Calculated properties

Formula	Symmetry	System	experimental value	Theory	Remark	Result
ordered MgS0.25Te0.75	Pmn2_1	point defect Ga_Mg (site 3 of 3), 1 in every 16 substituted	-	HSE06 hybrid DFT	-	lattice parameter along the a axis 8.910 angstrom; lattice constant b 7.682 angstrom; unit-cell edge length c 7.175 angstrom; average of the 4 shortest interatomic distances from the doping site 2.762 angstrom; ΔV/V (per-atom volumes) 0.345 %
Si3GeO8	P-4	-	-	r2SCAN meta-GGA	-	volume per atom 15.1 Å³/atom
Nb2PtNi	P4/mmm	Zn substituting for Ni, 1 in 8	-	HSE06 hybrid DFT	-	energy of substitution 0.07 eV
1T-TiSe2	-	point defect Cd_Ti, 1 in every 9 substituted	-	rev-vdW-DF2	-	DOS near EF (about ±0.4 eV) 0.358 states/eV per atom
Sr2PdZn	R3m	-	-	vdW-DF3-opt2	doubtful	mean Fermi velocity ⟨vF⟩ 4.392 10⁵ m/s
Fe2Pt2PdNi2	C2/m	(100) surface, 8.1 Å film	-	PBEsol+SOC	-	DOS near EF (about ±0.2 eV) 1.025 states/eV per atom; largest local magnetic moment (spin contribution) 3.094 μB; largest single-atom μ_orb (magnitude) 0.112 μB
Cs2AsF5	I4mm	-	-	r2SCAN meta-GGA	-	enthalpy of formation -2.69 eV atom⁻¹
Pt2Ni3Sn4	P3m1	point defect Sn_Pt (q = 0) (8-fold site), supercell of 36 atoms	-	MS-B86bl	-	DOS near EF (about ±0.4 eV) 0.447 states/eV per atom
Ta6MnFeIr8	Immm	-	-	PET-OMat-S (machine-learned potential)	-	enthalpy of formation -0.55 eV atom⁻¹
Hf3RhS6	R-3	(11-20) surface, 12.1 Å film	-	HSE03	-	calculated bandgap 0.00 eV
Co3Sn2	R-3m	point defect Va_Sn (q = 0) (6-fold site), supercell of 30 atoms, under cobalt-rich conditions	-	r2SCAN meta-GGA	-	formation energy E_f 1.89 eV
RhCu2	P-3m1	point defect Co_Rh, 1 in every 9 substituted	-	PBEsol+SOC	-	DOS near EF (about ±0.4 eV) 0.778 states/eV per atom; net μ_spin per cell 2.658 μB; largest local magnetic moment (spin contribution) 1.552 μB; largest single-atom μ_orb (magnitude) 0.067 μB
CrCu8	I4/mmm	(110)-oriented surface, 10.8 Å thick layer	-	PET-OMat-S (machine-learned potential)	-	specific surface energy 1.52 J/m²
BaAuO2	R-3m	(11-20)-oriented surface, 6.3 Å thick layer	-	DFT (PBEsol)	-	specific surface energy 0.39 J/m²
MgCdZn2O4	I-4	point defect P_O, 1 in every 16 substituted	-	SOGGA	-	calculated ε(lowest unoccupied) − ε(highest occupied) 0.000 eV
CrWCN	P3m1	(11-20) surface, 8.4 Å film	-	DFT (PBEsol)	-	WF 4.68 eV
Pd5Au2Cu	I4/mmm	-	-	r2SCAN meta-GGA	-	DOS near EF (about ±0.4 eV) 0.971 states/eV per atom
Sr2NiGe2	C2/m	(010)-oriented surface, 4.3 Å thick layer	-	r2SCAN meta-GGA	-	DOS near EF (about ±0.2 eV) 0.704 states/eV per atom
Fe5Si3	P63/mcm	-	-	PBEsol+DMFT	-	largest lasting magnetic moment of any d shell in the paramagnetic regime 1.066 μB; maximum short-time (τ = 0) d-shell moment 1.991 μB
Au5AgSi	P4/mmm	neutral Ag interstitial, 28-atom cell	-	DFT (PBEsol)	-	DOS near EF (about ±0.4 eV) 0.289 states/eV per atom
BaSe2S	P-421m	(100) surface, 7.1 Å film	-	HSE06 hybrid DFT	-	IP 5.75 eV
Sr2ScRuO6	C2/m	-	Sr2ScRuO6 (P21/c): ordered moment = 1.97 μB (for Ru, 3 K, neutron powder diffraction)	HLE17	not the ground state	largest local magnetic moment (spin contribution) 2.061 μB
TiGe3O8	P2/m	-	-	DFT-LDA	-	calculated widest band gap in the vicinity of the Fermi level 1.238 eV; calculated ε(lowest unoccupied) − ε(highest occupied) 1.238 eV
Cu5In	P-62m	(10-10)-oriented surface, 15.9 Å thick layer	-	r2SCAN+D3(BJ)-ATM	-	WF 4.42 eV